Q: What does HSE give for In4Al3P5As2 (R3m)?
A: The unit-cell edge length a is 4.079 Å, the lattice parameter c is 70.08 Å, the ρ is 4.168 g cm⁻³, the average nearest-neighbor distance ⟨d_NN⟩ is 2.454 Å, the minimum distance from As to its nearest neighbors is 2.442 Å and the first-shell As bond distance (max.) is 2.639 Å.

Q: What does r²SCAN give for HfV2WO10 (P4) (at p = 2.5 GPa)?
A: The unit-cell edge length a is 6.680 Å, the lattice parameter c is 3.968 Å, the ρ is 5.854 g cm⁻³, the average nearest-neighbor distance ⟨d_NN⟩ is 1.748 Å, the minimum distance from W to its nearest neighbors is 1.757 Å and the first-shell W bond distance (max.) is 1.907 Å.

Task: estimate the GGA-PBEsol result for GaAlP2 (P3m1).
Answer: unit-cell edge length a 3.847 Å, lattice parameter c 12.66 Å, ρ 3.247 g cm⁻³ and average nearest-neighbor distance ⟨d_NN⟩ 2.359 Å

Q: What does r²SCAN give for SrCuSeF (P4/nmm)?
A: The unit-cell edge length a is 4.054 Å, the lattice parameter c is 8.849 Å, the ρ is 5.689 g cm⁻³, the average nearest-neighbor distance ⟨d_NN⟩ is 2.497 Å, the minimum distance from Cu to its nearest neighbors is 2.514 Å and the first-shell Cu bond distance (max.) is 2.514 Å.
As measured, SrCuSeF (P4/nmm) has a = 4.063, c = 8.842 Å (diffraction).

Q: What does r²SCAN give for WTi2IrO8 (Cmm2) (at p = 10 GPa)?
A: The unit-cell edge length a is 6.547 Å, the lattice constant b is 6.575 Å, the lattice parameter c is 5.820 Å, the ρ is 7.951 g cm⁻³, the average nearest-neighbor distance ⟨d_NN⟩ is 1.925 Å and the minimum distance from Ti to its nearest neighbors is 1.873 Å.

Task: estimate the GGA-PBEsol result for HfTaNb2Ni4Si8 (I4mm) (magnetic ordering: ferromagnetic).
Answer: unit-cell edge length a 5.052 Å, lattice parameter c 17.21 Å, ρ 7.597 g cm⁻³ and average nearest-neighbor distance ⟨d_NN⟩ 2.440 Å

Q: What does r²SCAN give for BaPd2Sb2 (I4/mmm)?
A: The unit-cell edge length a is 4.739 Å, the lattice parameter c is 11.13 Å, the ρ is 7.890 g cm⁻³ and the average nearest-neighbor distance ⟨d_NN⟩ is 2.883 Å.
Experimentally, BaPd2Sb2 (I4/mmm) has a = 4.725, c = 10.772 Å (ThCr2Si2 type).

Task: estimate the r²SCAN result for Zr2TiPd2Ni2As4 (Pm) (+1.5% equibiaxial strain in (001)).
Answer: unit-cell edge length a 6.557 Å, lattice constant b 3.894 Å, lattice parameter c 7.290 Å, ρ 7.676 g cm⁻³, average nearest-neighbor distance ⟨d_NN⟩ 2.481 Å and minimum distance from Ni to its nearest neighbors 2.379 Å

Q: What does GGA-PBEsol give for PbRuO3 (Pnma) (at p = 8 GPa) (remark: doubtful: the cell's symmetry or starting geometry may have kept it from a lower structure)?
A: The unit-cell edge length a is 5.452 Å, the lattice constant b is 7.632 Å, the lattice parameter c is 5.578 Å, the minimum distance from Pb to its nearest neighbors is 2.423 Å and the first-shell Pb bond distance (max.) is 2.483 Å.

Task: estimate the r²SCAN result for Sr2HfPtO6 (Fm-3m) (at p = 10 GPa).
Answer: unit-cell edge length a 7.924 Å, ρ 8.609 g cm⁻³ and average nearest-neighbor distance ⟨d_NN⟩ 2.133 Å

Q: What does r²SCAN give for Be2Zn3Se3Te2 (R3m) (at p = 1 GPa)?
A: The unit-cell edge length a is 3.986 Å, the lattice parameter c is 48.83 Å, the ρ is 5.238 g cm⁻³, the average nearest-neighbor distance ⟨d_NN⟩ is 2.365 Å and the average distance from the Be site to its 4 nearest neighbors is 2.364 Å.

Task: estimate the HSE06+D3 result for alpha-tetrafluoromethane (C2/c) (at p = 8 GPa) (remark: doubtful: two programs disagree under rVV10).
Answer: unit-cell edge length a 7.749 Å and relative volume variation -28.94 %
Measurements on CF4 (C2/c) find a = 8.435, b = 4.32, c = 8.48 Å (diffraction, on the paper's own axes).

Q: What does r²SCAN give for Nb4Mo3Ru (Pmmm)?
A: The unit-cell edge length a is 3.198 Å, the lattice constant b is 4.535 Å, the lattice parameter c is 9.079 Å, the ρ is 9.594 g cm⁻³, the average nearest-neighbor distance ⟨d_NN⟩ is 2.761 Å and the minimum distance from Nb to its nearest neighbors is 2.746 Å.

Q: What does rVV10 give for VSn3S7Se (P3m1) (-3% equibiaxial strain in (0001))?
A: The unit-cell edge length a is 3.576 Å, the lattice parameter c is 23.82 Å, the ρ is 4.471 g cm⁻³, the average nearest-neighbor distance ⟨d_NN⟩ is 2.556 Å, the minimum distance from Sn to its nearest neighbors is 2.575 Å and the first-shell Sn bond distance (max.) is 2.692 Å.

Task: estimate the rVV10 result for samarium disulfide (P21/c).
Answer: unit-cell edge length a 8.275 Å, lattice constant b 4.019 Å, lattice parameter c 7.938 Å, ρ 5.396 g cm⁻³, average nearest-neighbor distance ⟨d_NN⟩ 2.610 Å and conventional unit cell angle β 90.17 degrees
As measured, SmS2 (cubic) has a density of 5.66 g/cm³.

Task: estimate the r²SCAN+D3(BJ) result for C12H8Br2AuN4 (P-1) (at 2.5 GPa).
Answer: unit-cell edge length a 6.680 Å, lattice constant b 7.065 Å, lattice parameter c 7.723 Å, ρ 3.142 g cm⁻³, average nearest-neighbor distance ⟨d_NN⟩ 1.284 Å and minimum distance from H to its nearest neighbors 1.079 Å

Q: What does HSE give for Rb2GeClBr5 (I4mm) (+1.6% equibiaxial strain in (001))?
A: The unit-cell edge length a is 7.646 Å, the lattice parameter c is 10.40 Å, the ρ is 3.704 g cm⁻³, the average nearest-neighbor distance ⟨d_NN⟩ is 2.724 Å, the minimum distance from Ge to its nearest neighbors is 2.290 Å and the first-shell Ge bond distance (max.) is 2.490 Å.

Q: What does r²SCAN give for CaSnS2 (P4/mmm)?
A: The unit-cell edge length a is 4.076 Å, the lattice parameter c is 5.764 Å, the ρ is 3.866 g cm⁻³ and the average nearest-neighbor distance ⟨d_NN⟩ is 2.882 Å.

Q: What does r²SCAN+D3(BJ) give for C4H4TlI3N2 (P-1)?
A: The unit-cell edge length a is 7.388 Å, the lattice constant b is 9.527 Å, the lattice parameter c is 9.618 Å, the ρ is 3.804 g cm⁻³, the average nearest-neighbor distance ⟨d_NN⟩ is 1.571 Å and the minimum distance from N to its nearest neighbors is 1.330 Å.

Q: What does r²SCAN give for Nb5W4 (I4/mmm) (-1% equibiaxial strain in (001))?
A: The unit-cell edge length a is 9.633 Å, the lattice parameter c is 3.257 Å, the ρ is 13.19 g cm⁻³, the average nearest-neighbor distance ⟨d_NN⟩ is 2.766 Å, the minimum distance from Nb to its nearest neighbors is 2.769 Å and the first-shell Nb bond distance (max.) is 3.300 Å.

Task: estimate the r²SCAN result for BaSrRh2O6 (P3m1) (+1.2% equibiaxial strain in (0001)).
Answer: unit-cell edge length a 5.739 Å, lattice parameter c 5.021 Å, ρ 6.107 g cm⁻³, average nearest-neighbor distance ⟨d_NN⟩ 2.137 Å, minimum distance from Rh to its nearest neighbors 1.997 Å and first-shell Rh bond distance (max.) 2.024 Å

Q: What does HSE give for Rb2Ag2HfSe4 (C222)?
A: The unit-cell edge length a is 6.305 Å, the lattice constant b is 14.09 Å, the lattice parameter c is 6.277 Å, the ρ is 5.246 g cm⁻³ and the average nearest-neighbor distance ⟨d_NN⟩ is 2.803 Å.

Task: estimate the GGA-PBEsol result for barium vanadium trisulfide (Pm-3m) (at p = 6 GPa).
Answer: unit-cell edge length a 4.579 Å, ρ 4.921 g cm⁻³, average nearest-neighbor distance ⟨d_NN⟩ 2.479 Å, minimum distance from V to its nearest neighbors 2.289 Å, first-shell V bond distance (max.) 2.289 Å and relative volume variation -5.834 %
Experimentally, BaVS3 (hexagonal, P63/mmc) at ambient pressure has a density of 4.28 g/cm³ (X-ray diffraction).

Q: What does HSE06+D3 give for C18H4F4N4S4 (P-1) (at p = 2 GPa)?
A: The unit-cell edge length a is 4.168 Å, the lattice constant b is 6.341 Å, the lattice parameter c is 14.84 Å, the ρ is 2.108 g cm⁻³, the average nearest-neighbor distance ⟨d_NN⟩ is 1.316 Å and the minimum distance from H to its nearest neighbors is 1.078 Å.
In experiments on C18H4F4N4S4 (P-1), a = 3.855, b = 6.64, c = 16.61 Å (single crystal, single-crystal X-ray diffraction, on the paper's own axes).

Task: estimate the r²SCAN result for IrMoO5 (Pmma).
Answer: unit-cell edge length a 6.887 Å, lattice constant b 3.746 Å, lattice parameter c 6.188 Å, ρ 7.660 g cm⁻³ and average nearest-neighbor distance ⟨d_NN⟩ 1.899 Å

Q: What does r²SCAN give for Ba3SrRh2O9 (P-3m1) (at p = 6 GPa)?
A: The unit-cell edge length a is 5.687 Å, the lattice parameter c is 7.862 Å, the ρ is 6.404 g cm⁻³, the average nearest-neighbor distance ⟨d_NN⟩ is 2.117 Å, the minimum distance from Ba to its nearest neighbors is 2.452 Å and the first-shell Ba bond distance (max.) is 2.845 Å.

Task: estimate the r²SCAN result for K3MoS4 (I-43m).
Answer: unit-cell edge length a 7.695 Å, ρ 2.489 g cm⁻³ and average nearest-neighbor distance ⟨d_NN⟩ 2.583 Å

Task: estimate the HSE result for Be4Zn2Se5Te (P3m1).
Answer: unit-cell edge length a 3.816 Å, lattice parameter c 18.93 Å, ρ 4.793 g cm⁻³, average nearest-neighbor distance ⟨d_NN⟩ 2.286 Å, minimum distance from Te to its nearest neighbors 2.380 Å and first-shell Te bond distance (max.) 2.627 Å

Task: estimate the HSE result for CsNaBi2Ti4O12 (Amm2) (-1.5% equibiaxial strain in (001)).
Answer: unit-cell edge length a 7.498 Å, lattice constant b 7.425 Å, lattice parameter c 10.03 Å, ρ 5.695 g cm⁻³, average nearest-neighbor distance ⟨d_NN⟩ 1.954 Å and minimum distance from Na to its nearest neighbors 2.447 Å

Task: estimate the GGA-PBEsol result for KSrCO3F (P-6m2) (-3% equibiaxial strain in (0001)).
Answer: unit-cell edge length a 5.081 Å, lattice parameter c 4.750 Å, ρ 3.218 g cm⁻³, average nearest-neighbor distance ⟨d_NN⟩ 1.830 Å, minimum distance from F to its nearest neighbors 2.375 Å and first-shell F bond distance (max.) 2.375 Å
Experimentally, unstrained KSrCO3F (P-6m2) has a = 5.26, c = 4.696 Å.

Task: estimate the HSE result for Pb4SnS3Se2 (I4/mmm).
Answer: unit-cell edge length a 4.259 Å, lattice parameter c 30.11 Å, ρ 7.306 g cm⁻³, average nearest-neighbor distance ⟨d_NN⟩ 2.953 Å, minimum distance from Sn to its nearest neighbors 2.971 Å and first-shell Sn bond distance (max.) 3.012 Å

Task: estimate the r²SCAN result for MgHg3Te4 (R3m).
Answer: unit-cell edge length a 4.640 Å, lattice parameter c 45.19 Å, ρ 6.720 g cm⁻³ and average nearest-neighbor distance ⟨d_NN⟩ 2.829 Å